Q: What does BLYP give for hexagonal CoPd5 in No. 189 (spins up-up-down)?
A: The net spin moment is 0.2 μB per atom.

Q: What does HSE06+D3 give for orthorhombic AsBBrH5 in No. 36?
A: The theoretical smallest direct gap is 6.062 eV and the median photon energy of the optical transitions is 9.996 eV.

Task: estimate the GGA-PBEsol result for hexagonal Cl3CsV in No. 194 (remark: doubtful: the run may have ended in a false, metastable or unconverged electronic or spin state).
Answer: largest single-site spin moment (m_max) 1.866 μ_B
In the lab, it shows an ordered moment of 1.97 μB (for V, neutron diffraction).

Q: What does HSE give for trigonal NbPtSn2Te8 in No. 156?
A: The DOS within ~0.4 eV of EF is 0.408 states/eV per atom.

Q: What does r2SCAN+D3(BJ) give for TeAsBr in C2/m (on the lattice of TeAsI)?
A: The me* is 0.31 m_e.

Q: What does r²SCAN give for rhombohedral BrCa4HP2 in No. 166?
A: The bulk elastic modulus is 33 GPa.

Q: What does GGA-PBEsol give for tetragonal CsLiTe2Zn in No. 119?
A: The frequency of the lowest Γ-point optical mode (negative values denote imaginary frequencies) is 54.55 1/cm, the one-third of the trace of the high-frequency dielectric tensor is 6.329 and the orientationally averaged refractive index in the long-wavelength limit is 2.516.

Task: estimate the LDA result for tetragonal NbNiTa in No. 129 (on the lattice of TaNbPd).
Answer: DOS within ~0.2 eV of EF 0.980 states/eV per atom

Task: estimate the r²SCAN result for orthorhombic FeV5 in No. 65.
Answer: DOS within ~0.2 eV of EF 0.981 states/eV per atom

Task: estimate the r²SCAN result for orthorhombic HgMgSe2 in No. 36 (on the lattice of CdMgSe2).
Answer: me* 0.23 m_e

Q: What does PBEsol+DMFT give for monoclinic NiSe4W in No. 13?
A: The largest local d moment surviving at long times in the paramagnet is 0.125 μ_B, the maximum instantaneous local moment of a d shell is 0.960 μ_B and the effective mass enhancement is 1.124.

Task: estimate the PBEsol+DMFT result for monoclinic IrNi5 in No. 12 (-0.8% uniaxial strain along [001]).
Answer: largest local d moment surviving at long times in the paramagnet 0.255 μ_B, maximum instantaneous local moment of a d shell 1.056 μ_B and effective mass enhancement 1.669

Q: What does r²SCAN give for rhombohedral MgMn4SeTe4 in No. 160?
A: The net spin moment is 2.0 μB per atom.

Task: estimate the rSCAN result for orthorhombic Cu6GeSi in No. 25.
Answer: theoretical band gap 0.0 eV

Task: estimate the BLYP+D3(BJ) result for a sheet of Bi4GeSe8Sn (+2% biaxial strain in its plane).
Answer: theoretical band gap 0.0 eV

Q: What does SOGGA give for orthorhombic CoCuRuTa in No. 47?
A: The volume is 13 A^3/atom.

Q: What does B3LYP give for AcLaTl2Te3Se in P1 (remark: doubtful: it includes the strain energy of another functional's geometry)?
A: The ΔE vs. Pm order is -2.408 meV per atom.

Q: What does GGA-PBEsol give for orthorhombic GeHfPt in No. 62 (+0.5% biaxial strain in the (010) plane)?
A: The theoretical band gap is 0.0 eV.

Task: estimate the HSE result for tetragonal AlGaSe2 in No. 140 (+0.5% biaxial strain in the (001) plane).
Answer: out-of-plane strain ε⊥ for the (001) orientation -0.162 %

Q: What does r²SCAN give for orthorhombic AgPt6Zr in No. 65 (P4/mmm order)?
A: The cell length a is 5.655 Å, the unit cell dimension b is 5.670 Å, the cell length c is 7.977 Å, the D_calc is 17.78 g cm⁻³ and the average nearest-neighbor distance is 2.818 Å.

Q: What does GGA-PBEsol give for monoclinic O3SiSn in No. 13?
A: The theoretical band gap is 2.5 eV.

Q: What does HSE12s give for rhombohedral Mg3S2Se in No. 160?
A: The theoretical band gap is 3.9 eV.

Q: What does rVV10 give for Bi3S4 in R-3m (+0.8% biaxial strain in the (0001) plane)?
A: The theoretical band gap is 0.0 eV.

Task: estimate the GGA-PBEsol result for Sr2HfO4 in I4/mmm (at 15 GPa).
Answer: volume 14 A^3/atom

Q: What does GGA-PBEsol give for rhombohedral Br6In2KSc in No. 146 (at 6 GPa)?
A: The D_calc is 4.983 g cm⁻³, the average nearest-neighbor distance is 2.696 Å, the d_min(Sc–first shell) is 2.552 Å, the distance from scandium to the furthest atom in its first coordination sphere is 2.572 Å and the ΔV/V0 is -23.49 %.

Q: What does PET-OMat-S (machine-learned potential) give for B2 AgSc (+0.5% biaxial strain in the (001) plane) (remark: without LO-TO splitting)?
A: The highest-frequency Γ mode without LO–TO splitting is 158 1/cm.

Q: What does TASK give for monoclinic AsInO4 in No. 14?
A: The mh* (harmonic average over directions) is 1.596 m_e.

Q: What does GGA-PBEsol give for tetragonal Au2Hg2La in No. 139 (remark: without LO-TO splitting)?
A: The highest-frequency Γ mode without LO–TO splitting is 156 1/cm.

Task: estimate the HSE result for zircon-type AsO4Yb (+1.5% uniaxial strain along [001]).
Answer: cell length a 6.919 Å, cell length c 6.315 Å, D_calc 6.855 g cm⁻³, average nearest-neighbor distance 1.782 Å, d_min(Yb–first shell) 2.239 Å and distance from ytterbium to the furthest atom in its first coordination sphere 2.401 Å
Experimentally, unstrained AsO4Yb (I41/amd) has a = 6.971, c = 6.243 Å (293 K, diffraction).

Task: estimate the HSEsol result for monoclinic Al2Au2S3Se in No. 5.
Answer: volume 21 A^3/atom

Task: estimate the r²SCAN result for tetragonal AlCSc2Sn in No. 123.
Answer: volume 17 A^3/atom

Q: What does r²SCAN give for Mg3TeSe2 in Immm (+2% biaxial strain in the (010) plane, other dimensions held)?
A: The me* is 0.27 m_e.